DFT results

Calculations on Tl2InAlTe4 in I-42m, #121 with hybrid DFT (HSE06) yield a computed direct gap Eg^dir of 1.09 eV.
Calculations on CsAuF4 (cesium tetrafluoroaurate) in Pm-3m, #221 with DFT (r2SCAN) yield a density of 3.58 g/cc and a cohesive energy (E_coh) of 3.19 eV atom⁻¹.
With DFT-PBE, we obtain for Ru3IrSi2 in P4/mmm a density of 11.60 g/cc, a decomposition energy (negative if stable) of 81 meV/atom, a cohesive energy (E_coh) of 6.50 eV atom⁻¹ and a total density of states (TDOS) at EF of 0.78 per eV per atom.
Calculations on VFe4AlSi2 in P4/mmm, #123 with DFT (r2SCAN) yield a density of 6.95 g/cc, a decomposition energy (negative if stable) of -36 meV/atom, a cohesive energy (E_coh) of 4.90 eV atom⁻¹ and a total density of states (TDOS) at EF of 0.02 per eV per atom.
With DFT (r2SCAN), we obtain for Ca6Ni7 in R-3m, #166 a volume of 19 Å³ per atom.
Calculations on Mg2NBr in Pna21 with DFT-PBE yield a net magnetic moment μ of 0.0 μB/atom.
With rev-vdW-DF2, we obtain for La2GeBr2 in R-3m, #166 a ΔEf of -1.5 eV atom⁻¹.
Calculations on Mn11SiO24 in P2, #3 (compare: mixture) with LDA against the same mixture yield a ΔE_LDA vs. competing-phase mixture of 17 meV/atom.
With DFT (r2SCAN), we obtain for BiSc3Te3 in P21/m, #11 a volume of 30 Å³ per atom.
Calculations on Zn2(NH2)F3 in C2, #5 with DFT (r2SCAN) yield a density of 3.69 g/cc and a cohesive energy (E_coh) of 3.47 eV atom⁻¹.
Calculations on YBe2B2 in I4/mmm, #139 with DFT (r2SCAN) yield an elastic shear modulus of 143.1 GPa and an elastic modulus (E) of 325 GPa.
Calculations on Ti2Co3IrBe2 in Pn-3m, #224 with DFT (r2SCAN) yield a ΔEf of -0.5 eV atom⁻¹.
Calculations on Zn2(BO3)(OH) in P21, #4 with DFT (r2SCAN) yield a computed direct gap Eg^dir of 3.77 eV. Experimentally, Zn2(BO3)(OH) (P21) has a band gap of 5.33 eV (powder, 295 K, diffuse reflectance).
With hybrid DFT (HSE06), we obtain for RbCdZrF7 in P21/m, #11 a computed direct gap Eg^dir of 7.81 eV.
With DFT (r2SCAN), we obtain for Zr2TiFe3Si3 in Ima2, #46 (nonmagnetic calculation) a density of 6.37 g/cc, a cohesive energy (E_coh) of 5.45 eV atom⁻¹ and a total density of states (TDOS) at EF of 0.439 per eV per atom.
Calculations on orthorhombic Bi2MoO6 with r2SCANh yield a ΔEf of -1.7 eV atom⁻¹.
With DFT (r2SCAN), we obtain for Fe2HfN3 in R3m, #160 a volume of 11 Å³ per atom.
Calculations on Nb2O5 (niobium pentoxide) in C2/m, #12 with r2SCAN+rVV10 yield a volume of 13 Å³ per atom. As measured, Nb2O5 (C2/m) has a volume of 14.64 Å³/atom (diffraction).
Calculations on Rb2ZnSiTe4 in C2 with hybrid DFT (HSE06) yield a computed direct gap Eg^dir of 2.49 eV.
Calculations on TaPt in Pmma, #51 with DFT-PBE yield a ΔEf of -0.6 eV atom⁻¹.
Calculations on Sr2MgIrO6 in I4/m, #87 with DFT (r2SCAN) yield a bulk modulus B of 143 GPa.
Calculations on YbOBr (ytterbium oxybromide) in P4/nmm, #129 with the Hubbard-I limit (on PBEsol, with multiplets scaled to measurement) yield a valence-band-to-4f charge-transfer energy of 3.5 eV and a rare-earth valence (Hubbard-I) of 3.
With DFT (r2SCAN), we obtain for BaThOs4P4 in P4/mmm, #123 a net magnetic moment μ of 0.0 μB/atom.
Calculations on LiRh4Al8 in I4/mmm, #139 with DFT-PBE yield a volume of 16 Å³ per atom.